Q: What does PBEsol give for Pb3Sc4O9 (R-3, No. 148)?
A: The volume per atom is 13.6 Å³/atom.

Task: estimate the GFN1-xTB (tight binding) result for HfSi3C4 (P-4m2, No. 115) (remark: without LO-TO splitting).
Answer: ω_max(Γ) 723 cm^-1

Q: What does r2SCAN+D3(BJ)-ATM give for SrMgAsO4F (C2/c, No. 15)?
A: The ε∞ (isotropic average) is 2.784 and the directionally averaged long-wavelength refractive index is 1.669.

Task: estimate the BEEF-vdW result for CuAu-ordered CuInS2 (P-4m2) (+3% biaxial strain in the (100) plane).
Answer: volume per atom 23.2 Å³/atom
Measurements on unstrained CuInS2 (I-42d) find a volume of 21.20 Å³/atom (diffraction).

Q: What does BEEF-vdW give for ordered Y2Hf0.5Zr0.5Zn3 (C2/m, No. 12)?
A: The average DOS within approximately ±0.4 eV of the Fermi level is 0.932 states/eV per atom.

Task: estimate the LDA result for dihafnium sulfide (P63/mmc, No. 194) (remark: doubtful).
Answer: average DOS within approximately ±0.2 eV of the Fermi level 0.449 states/eV per atom

Q: What does DSH give for RbC2N2Br (C2/m, No. 12) ((001) in-plane biaxial strain of -1.5%)?
A: The calculated minimum direct band gap is 9.453 eV.

Task: estimate the r²SCAN result for Sn5GeSi3C (Cm, No. 8) ((001) in-plane biaxial strain of -1.5%).
Answer: lattice parameter a 21.15 Å, unit cell dimension b 4.061 Å, cell parameter along the c axis 5.906 Å, crystal density 5.177 g/cm^3, average nearest-neighbor distance ⟨dNN⟩ 2.384 Å and d_min(Si–first shell) 2.379 Å

Q: What does PBEsol give for MgZnLa4N4 (Cmmm)?
A: The B0 is 101 GPa.

Q: What does r2SCAN+D3(BJ) give for WVSe3Te (P3m1, No. 156)?
A: The crystal density is 7.677 g/cm^3, the average nearest-neighbor distance ⟨dNN⟩ is 2.559 Å, the lattice parameter a is 3.365 Å, the cell parameter along the c axis is 26.44 Å and the avg. NN distance at the V site (6 neighbors) is 2.576 Å.

Task: estimate the HSE06 result for Mg2C3 (Pnnm) (+2.25% shear strain between [001] and [010]).
Answer: calculated minimum direct band gap 3.521 eV

Q: What does PBEsol give for ordered Sc0.5In0.5N (R3m, No. 160) (uniaxial [0001] strain of +1.5%)?
A: The strain energy is 1.781 meV atom⁻¹ and the longitudinal stress in uniaxial tension (+) or compression (−) is 2.764 GPa.

Q: What does r²SCAN give for ordered CdSe0.5Te0.5 (P-4m2, No. 115) (ε = -2.25% along [001], all other strain components zero)?
A: The strain energy is 3.337 meV atom⁻¹ and the longitudinal stress in uniaxial tension (+) or compression (−) is -1.292 GPa.

Task: estimate the r2SCAN-L result for In2GaN3 (P3m1, No. 156).
Answer: calculated bandgap energy 0.00 eV

Q: What does HSE06 give for palladium silicide (P-62m, No. 189)?
A: The E_form is -0.87 eV atom⁻¹.
When it is measured, the formation enthalpy is -240 kJ/mol (298 K).

Task: estimate the PET-OMat-S+D3(BJ) (machine-learned potential) result for SrPtO3 (Cmcm).
Answer: Voigt–Reuss–Hill shear modulus 69.49 GPa, Young's modulus E in the Hill approximation 181.2 GPa, Hill-averaged Poisson ratio 0.304, aggregate compressional wave velocity VP 5.313 km/s, shear sound speed (polycrystalline) 2.821 km/s and θD from the mean sound velocity 403.6 K